[r2SCAN] NaAgSe in P4/nmm, +0.75% biaxial strain in the (001) plane: volume = 21.8 Å³/atom
[PBEsol] NaNbO2S in P4/mmm, at 5 GPa: volume = 14.7 Å³/atom
[PBE] rock-salt TiC in Fm-3m, +3% biaxial strain in the (111) plane: volume = 10.6 Å³/atom [expt.: unstrained TiC (Fm-3m): volume 10.13 Å³/atom (diffraction)]
[PBE+D3(BJ)] VW2NbS8 in P3m1: volume = 17.5 Å³/atom
[PBEsol] HfNbTi2O8 in Cm, -0.75% biaxial strain in the (001) plane: volume = 12.8 Å³/atom
[r²SCAN+D3(BJ)-ATM+SOC] Bi2Te3 in R-3m: volume = 35.0 Å³/atom [expt.: volume 33.87 Å³/atom (diffraction)]
[PBEsol] Al2RuFeO6 in R3 (remark: doubtful): volume = 9.4 Å³/atom
[PET-OMat-S+D3(BJ) (machine-learned potential)] Ga2InN3 in P-3m1, -2% uniaxial strain along [11-20]: volume = 10.5 Å³/atom
[PBEsol] AsNbO4 in Cmmm: volume = 11.9 Å³/atom
[PBEsol] Sr3Nb2TiO9 in P-3m1, +0.75% uniaxial strain along [0001]: volume = 12.6 Å³/atom
[PBE] InGaBN3 in Cm: volume = 10.8 Å³/atom
[r2SCAN] NaLiTa2O6 in Cmmm: volume = 11.6 Å³/atom